Computed values

hexagonal LiI / HSE06@PBE / calculated min. direct gap 5.310 eV [experimental value: LiI (P63mc): optical gap 6.12 eV (film, exciton spectrum)]
BaCu2Se2 (space group I4/mmm) / r2SCAN+SOC / calculated min. direct gap 0.629 eV [experimental value: BaCu2Se2 (Pnma): band gap 1.63 eV (diffuse reflectance)]